Computed values

r²SCAN predicts that PdAgSn<sub>4</sub> [P4/mmm, No. 123] has an atomic volume of 24.1 Å³/atom.
r2SCAN+rVV10 gives Li<sub>2</sub>LaCeSe<sub>4</sub> [P2/m, No. 10] an atomic volume of 25.3 Å³/atom.
r2SCAN+U predicts that TlCaVF<sub>6</sub> [Imma, No. 74] has an atomic volume of 15.6 Å³/atom.
r²SCAN gives Pd<sub>8</sub>CuGa<sub>2</sub> [Immm, No. 71] an atomic volume of 14.8 Å³/atom.
r²SCAN gives BaSr<sub>2</sub>CaRh [P4/mmm, No. 123] an atomic volume of 41.6 Å³/atom.
r²SCAN predicts that SrMgGe [P4/nmm, No. 129] has an atomic volume of 26.2 Å³/atom.
r2SCAN+U predicts that Sr<sub>3</sub>Cr<sub>2</sub>ZrO<sub>9</sub> [C2, No. 5] has an atomic volume of 12.1 Å³/atom.
r2SCAN+rVV10 predicts that C8H20N6O4S2 [P-1] has an atomic volume of 8.8 Å³/atom. In experiments on it, the volume is 9.39 Å³/atom (298 K, diffraction).
r²SCAN gives TmPd₂Ge [Pnma] an atomic volume of 17.7 Å³/atom.
r2SCAN+rVV10 predicts that C<sub>16</sub>H<sub>15</sub>BrN<sub>2</sub>S<sub>2</sub> [P-1, No. 2] has an atomic volume of 10.2 Å³/atom.
r²SCAN gives K<sub>5</sub>InO<sub>4</sub> [Pmmn, No. 59] an atomic volume of 21.0 Å³/atom.
r2SCAN+rVV10 gives LaSnBi [Cmcm, No. 63] an atomic volume of 31.1 Å³/atom.
r²SCAN predicts that La<sub>2</sub>Pt<sub>3</sub>Ga<sub>5</sub> [Ibam, No. 72] has an atomic volume of 19.4 Å³/atom.
r²SCAN predicts that AgMoSbO<sub>6</sub> [P-31c, No. 163] has an atomic volume of 13.2 Å³/atom.
r2SCAN+rVV10 gives PbAl<sub>2</sub>I<sub>2</sub>Br<sub>6</sub> [C2/m, No. 12] an atomic volume of 35.9 Å³/atom.
r²SCAN predicts that YScAg<sub>2</sub> [P4/mmm, No. 123] has an atomic volume of 21.8 Å³/atom.
r²SCAN predicts that Fr<sub>3</sub>K(SeO<sub>3</sub>)<sub>2</sub> [P-3m1, No. 164] has an atomic volume of 24.4 Å³/atom.
r2SCAN+rVV10 gives KAg2ReBr8 [P-1] an atomic volume of 28.5 Å³/atom.
r²SCAN gives YRh2B [Cmcm] an atomic volume of 15.2 Å³/atom.
r²SCAN predicts that Hf<sub>2</sub>NiP<sub>2</sub> [P6<sub>3</sub>/mmc, No. 194] has an atomic volume of 15.5 Å³/atom.
r²SCAN predicts that Gd<sub>2</sub>GeO<sub>5</sub> [Pnma, No. 62] has an atomic volume of 13.6 Å³/atom.
r2SCAN+rVV10 predicts that Y3AlSe2 [Immm] has an atomic volume of 24.8 Å³/atom.
r²SCAN gives YZr<sub>2</sub>Ni [P4mm, No. 99] an atomic volume of 21.8 Å³/atom.
r²SCAN predicts that Cu<sub>2</sub>Pd<sub>3</sub>Se<sub>4</sub> [P2<sub>1</sub>/c, No. 14] has an atomic volume of 17.8 Å³/atom.